First-principles data

DFT-PBEsol predicts that Sr4Po3S (space group Pm-3m) (remark: without LO-TO splitting) has an ω_max(Γ) of 138 cm⁻¹. DFT-PBEsol gives CdLaYAl (space group F-43m) (on the lattice of MgLaYAl) (remark: without LO-TO splitting) an ω_max(Γ) of 201 cm⁻¹. WC gives LiAg2Si (space group Fm-3m) (remark: without LO-TO splitting) an ω_max(Γ) of 358 cm⁻¹. r²SCAN+rVV10 predicts that Sn2GaSbS5 (space group R3m) (remark: doubtful: it relaxed to a cell whose proportions differ from the given one's by over 8%; without LO-TO splitting) has an ω_max(Γ) of 330 cm⁻¹. HSE12 predicts that NbOsAs (space group F-43m) (remark: without LO-TO splitting) has an ω_max(Γ) of 229 cm⁻¹. DFT-r2SCAN predicts that Mg2Zn3S4Te (space group R3m) (remark: without LO-TO splitting) has an ω_max(Γ) of 402 cm⁻¹. r²SCAN+D3(BJ) gives C4N6 (space group Cmce) (pressure: 4 GPa) (remark: without LO-TO splitting) an ω_max(Γ) of 2364 cm⁻¹. DFT-PBEsol predicts that Ta2O5 (space group Cmmm) (initial structure: P2/m) (remark: without LO-TO splitting) has an ω_max(Γ) of 849 cm⁻¹. DFT-PBEsol gives CaSO4 (space group Pmn21) (remark: without LO-TO splitting) an ω_max(Γ) of 1106 cm⁻¹. Experimentally, CaSO4 (Cmcm) has a highest zone-centre phonon of 1160 cm⁻¹ (Raman). DFT-r2SCAN gives Zn5CdS2Se4 (space group P1) (remark: without LO-TO splitting) an ω_max(Γ) of 312 cm⁻¹. DFT-r2SCAN gives Ti4RhCu3 (space group P4mm) (remark: without LO-TO splitting) an ω_max(Γ) of 302 cm⁻¹. DFT-r2SCAN gives Mg2V2Zr (space group I4/mmm) (remark: not the ground state; doubtful; without LO-TO splitting) an ω_max(Γ) of 259 cm⁻¹. MACE-MPA-0 (machine-learned potential) predicts that CaLa2ZrO6 (space group R-3) (remark: without LO-TO splitting) has an ω_max(Γ) of 630 cm⁻¹. PET-OMat-S (machine-learned potential) predicts that PbSnSSe (space group R3m) (remark: without LO-TO splitting) has an ω_max(Γ) of 216 cm⁻¹. MACE-MPA-0 (machine-learned potential) predicts that InAl3AsBi3 (space group Amm2) (remark: without LO-TO splitting) has an ω_max(Γ) of 284 cm⁻¹. MACE-MPA-0 (machine-learned potential) predicts that AlB2 (space group P6/mmm) (+1.2% uniaxial strain along [11-20]) (remark: without LO-TO splitting) has an ω_max(Γ) of 636 cm⁻¹. Experiment gives unstrained AlB2 (hexagonal AlB2-type, P6/mmm) a highest zone-centre phonon of 980 cm⁻¹ (Raman scattering).